DFT results

Compound, Symmetry, Method, Cell volume per atom [Å³/atom], lab value
C15H23AlSi, P-1, r2SCAN+rVV10, 9.2, -
tetragonal ZrTa₅Nb₄, No. 123, r²SCAN, 18.5, -
rhombohedral TlCd(NO₂)₃, No. 146, r²SCAN, 13.9, volume 14.07 Å³/atom (diffraction)
tetragonal Pd₂ScO₄, No. 88, r²SCAN, 10.8, -
MgScGaS4, Imma, r²SCAN, 20.1, -
rhombohedral K₄ScPa₃Te₈, No. 166, r2SCAN+rVV10, 34.5, -
hexagonal Mg₁₄SiSb, No. 187, r²SCAN, 21.8, -
monoclinic C₁₀H₈CaO₁₁Zn, No. 13, r2SCAN+rVV10, 9.6, -
orthorhombic SrMgSi, No. 62, r²SCAN, 25.4, -
hexagonal ZrAlB₄, No. 191, r²SCAN, 9.4, -
triclinic YMo₂Fe₅Co₅, No. 2, r²SCAN, 13.3, -
orthorhombic Cu₂AlBr₆, No. 72, r2SCAN+rVV10, 28.8, -
monoclinic LaSnTe₃, No. 12, r2SCAN+rVV10, 35.5, -
Ca2Ni3Ga5, Ibam, r²SCAN, 16.7, -
orthorhombic PtCu₄Zn₃, No. 51, r²SCAN, 12.7, -
monoclinic Ca₃Pd₂Si₄, No. 12, r²SCAN, 19.8, -